We ran r2SCAN meta-GGA on AuCuF6 [R-3] and found that its formation energy is -1.3 eV per atom.

We ran DFT (PBEsol) on AsNb2P3Ta2 [Pmm2, No. 25] and found that its volume is 16 Å³ per atom.

When B2Nb [P63/mmc, No. 194] is calculated with PBEsol+DMFT, the largest lasting moment of a d shell in the paramagnet is 0.000 μB, the largest instantaneous moment of a d shell is 1.678 μB and the mass enhancement of the quasiparticles is 1.062.

When Cd4SSe3 [Pmn21, No. 31] (at 3 gigapascals) is calculated with PET-OMAD-S (machine-learned potential), the lowest optical phonon at the zone centre (negative if imaginary) is 24.42 cm⁻¹.

When GaIr2Mg [P4/mmm, No. 123] ((100)-plane biaxial strain: +1.5%) is calculated with LDA (VWN), the density of states within about 0.2 eV of the Fermi level is 0.311 states/eV per atom and the mean Fermi velocity is 7.962 10⁵ m/s.

We ran SevenNet-l3i5 (machine-learned potential) on FeNb2V3 [R-3m, No. 166] ((0001) in-plane biaxial strain of +3%, no out-of-plane cell relaxation) and found that its energy relative to the unstrained cell is 32.80 meV/atom and its mean in-plane stress, positive in tension is 11.41 GPa.

When CrRuTiZr [P4mm, No. 99] is calculated with PBEsol+DMFT, the largest lasting moment of a d shell in the paramagnet is 1.647 μB, the largest instantaneous moment of a d shell is 2.574 μB and the mass enhancement of the quasiparticles is 2.275.

We ran rVV10 on hexagonal Sb2Te [P-3m1] (+1.6% uniaxial strain along [1-100]) (remark: without LO-TO splitting) and found that its highest zone-center phonon is 160 cm⁻¹. Measurements on Sb2Te (P-3m1) find a highest zone-centre phonon of 162 cm⁻¹ (film, Raman at room temperature).

We ran HISS on EuAg5 [F-43m] and found that its volume is 21 Å³ per atom. Experiment gives EuAg5 (P6/mmm) a volume of 21.17 Å³/atom (diffraction).

When Ag2Ga2Se3Te [C2, No. 5] is calculated with DFT (PBEsol), the volume is 26 Å³ per atom.

When Ni3O6Pt [R3, No. 146] ((0001)-plane biaxial strain: +1%) is calculated with DFT (PBEsol), the largest spin moment on one atom is 1.258 μB, the energy relative to the unstrained cell is 1.887 meV/atom and the mean in-plane stress, positive in tension is 3.182 GPa.

When CdGeRb2S4 [I-4, No. 82] is calculated with AM05, the formation energy is -0.9 eV per atom.

When Ag2CdSnSe4 [I-42m] is calculated with HSE06 hybrid DFT, the theoretical band gap is 0.7 eV.

We ran PET-MAD-S 1.6 (machine-learned potential) on SrLaPSe [R3m] and found that its elastic constant C44 is 40.01 GPa, its Poisson's ratio (Hill average) is 0.231, its longitudinal speed of sound in a polycrystal is 4.523 km/s, its transverse speed of sound in a polycrystal is 2.676 km/s and its elastic Debye temperature is 285.8 K.

We ran HSE12 on CuMg4Si [I422, No. 97] and found that its theoretical band gap is 0.0 eV.

We ran DFT-LDA on CuHfMoTi [P4mm, No. 99] (remark: doubtful: it includes the strain energy of another functional's geometry) and found that its formation energy is -0.1 eV per atom.